First-principles data

According to r2SCAN, Ga₄NP₂As [No. 8] (-1.2% biaxial strain in the (001) plane) has a maximum first-shell bond length around phosphorus of 2.352 angstrom and an ε⊥ (normal to the (001) plane) of 0.931 %.

According to r2SCAN, YZn2Al2 [Fmmm] has a lattice constant a of 5.744 angstrom, a unit-cell parameter b of 5.763 angstrom, a lattice constant c of 10.96 angstrom, a theoretical density of 5.010 g/cm3, an average nearest-neighbour interatomic distance of 2.596 angstrom and an average distance between Al and its 4 nearest neighbours of 2.559 angstrom.

According to rSCAN, magnesium hafnate [No. 161] has an atomic volume of 11.2 A^3/atom.

At the PBEsol level, K₂CaSnGeS₄ [No. 8] shows an elastic Debye temperature θD of 217.8 K.

At the LDA level, In₂BiSe [No. 166] (on the lattice of In2BiTe) (remark: without LO-TO splitting) shows a highest-frequency Γ mode without LO–TO splitting of 104 cm^-1.

According to HISS, Ag2PbGeCl6 [R3] has a computed band-gap energy of 4.71 eV.

According to HSE06, monoclinic wolframite-type copper tungstate (remark: not the ground state) has an atomic volume of 11.0 A^3/atom. Experiment gives CuWO4 (P-1) a volume of 11.10 Å³/atom (diffraction).

According to MACE-MPA-0 (machine-learned potential), CsRbIn₂O₄ [No. 82] has an E_form of -1.61 eV/atom.

At the PBEsol+SOC level, Ca2Pd3Sb [R-3m] shows a D(E) averaged from about 0.2 eV below to about 0.2 eV above EF of 0.485 states/eV per atom.

At the Tersoff (force field) level, GeSi₂ [No. 74] (-3% biaxial strain in the (001) plane) shows a strain energy of 17.88 meV/atom and a mean in-plane stress σ∥ (positive = tensile) of -4.654 GPa.

At the BEEF-vdW level, Mg₂CdZn₂O₅ [No. 166] (+1.5% uniaxial strain along [1-100], other dimensions held) shows a computed Eg (direct) of 1.409 eV.

According to HSE06, K3NaAg2Te3 [Amm2] has an E_form of -0.82 eV/atom.